{"compound": "matlockite (PbFCl)", "system": "under biaxial strain of -0.75% in the (001) plane", "method": "LDA", "remark": "without LO-TO splitting", "top zone-centre optical mode [cm-1]": 308}
{"compound": "AgScO₂", "space_group": "I4₁/amd", "method": "vdW-DF", "remark": "without LO-TO splitting", "top zone-centre optical mode [cm-1]": 440}
{"compound": "α-WSi₂", "system": "under biaxial strain of -2.4% in the (001) plane", "method": "MACE-MPA-0 (machine-learned potential)", "remark": "without LO-TO splitting", "top zone-centre optical mode [cm-1]": 426, "measured": "WSi2 (I4/mmm): highest zone-centre phonon = 450 cm⁻¹ (film, Raman scattering)"}
{"compound": "TaNbC", "space_group": "P-3m1", "system": "under biaxial strain of +1.5% in the (11-20) plane", "method": "PET-OMat-S (machine-learned potential)", "remark": "without LO-TO splitting", "top zone-centre optical mode [cm-1]": 631}
{"compound": "AuNiPdSn", "space_group": "P3m1", "method": "PET-OMat-S (machine-learned potential)", "remark": "without LO-TO splitting", "top zone-centre optical mode [cm-1]": 240}
{"compound": "ScAuZn", "space_group": "P63/mmc", "method": "PET-MAD-S 1.6 (machine-learned potential)", "remark": "without LO-TO splitting", "top zone-centre optical mode [cm-1]": 259}
{"compound": "LuTaO₄", "space_group": "P-4m2", "method": "SevenNet-0 (machine-learned potential)", "remark": "without LO-TO splitting", "top zone-centre optical mode [cm-1]": 678}
{"compound": "BaO", "space_group": "P4/nmm", "method": "rev-vdW-DF2", "remark": "without LO-TO splitting", "top zone-centre optical mode [cm-1]": 310, "measured": "BaO (Fm-3m): highest zone-centre phonon = 146 cm⁻¹ (infrared TO mode)"}
{"compound": "AlNbO4", "space_group": "Pbcn", "method": "r2SCAN", "remark": "without LO-TO splitting", "top zone-centre optical mode [cm-1]": 857}
{"compound": "InBSb₂", "space_group": "R3m", "method": "LDA", "remark": "without LO-TO splitting", "top zone-centre optical mode [cm-1]": 531}
{"compound": "TiAsCl", "space_group": "P3m1", "method": "PBE+D3(BJ)", "remark": "without LO-TO splitting", "top zone-centre optical mode [cm-1]": 320}
{"compound": "CaHg₅", "space_group": "P6/mmm", "method": "PBEsol", "remark": "without LO-TO splitting", "top zone-centre optical mode [cm-1]": 157}
{"compound": "wurtzite CdSe", "system": "+2% axial strain in the [0001] direction", "method": "PBE", "remark": "without LO-TO splitting", "top zone-centre optical mode [cm-1]": 169}
{"compound": "L12 PdNi₃", "method": "MACE-MPA-0 (machine-learned potential)", "remark": "without LO-TO splitting", "top zone-centre optical mode [cm-1]": 241}
{"compound": "Ba₃BPO₃", "space_group": "P6₃/mmc", "method": "PBEsol", "remark": "without LO-TO splitting", "top zone-centre optical mode [cm-1]": 1185}
{"compound": "rock-salt TiN", "space_group": "Fm-3m", "method": "PBEsol", "remark": "without LO-TO splitting", "top zone-centre optical mode [cm-1]": 536}
{"compound": "AgAu₂", "space_group": "Immm", "system": "under biaxial strain of -3% in the (001) plane", "method": "EAM (force field)", "remark": "without LO-TO splitting", "top zone-centre optical mode [cm-1]": 146}
{"compound": "CuAu-ordered InGaSb2", "space_group": "P-4m2", "system": "-1% biaxial strain in the (001) plane", "method": "PBEsol", "remark": "without LO-TO splitting", "top zone-centre optical mode [cm-1]": 205}
{"compound": "TiPt₂Pd", "space_group": "P4mm", "system": "in the TiCo₂Pd lattice", "method": "EAM (force field)", "remark": "without LO-TO splitting", "top zone-centre optical mode [cm-1]": 321}
{"compound": "Ba₃Ca₃AlBiO₂", "space_group": "P-4m2", "method": "SevenNet-0 (machine-learned potential)", "remark": "without LO-TO splitting", "top zone-centre optical mode [cm-1]": 319}
{"compound": "CSn₉", "space_group": "I-4", "method": "SevenNet-l3i5 (machine-learned potential)", "remark": "without LO-TO splitting", "top zone-centre optical mode [cm-1]": 356}
{"compound": "C", "space_group": "Fmmm", "system": "+2% axial strain in the [100] direction", "method": "optB88-vdW", "remark": "without LO-TO splitting", "top zone-centre optical mode [cm-1]": 1531, "measured": "C (Fmmm): highest zone-centre phonon = 1584 cm⁻¹ (nanostructure, Raman)"}
{"compound": "CuAu-I-type Ga₂SbAs", "system": "under biaxial strain of -0.8% in the (110) plane", "method": "PBE", "remark": "without LO-TO splitting", "top zone-centre optical mode [cm-1]": 235}
{"compound": "Ba2HgFeS4", "space_group": "P4/mmm", "method": "SevenNet-l3i5 (machine-learned potential)", "remark": "without LO-TO splitting", "top zone-centre optical mode [cm-1]": 359}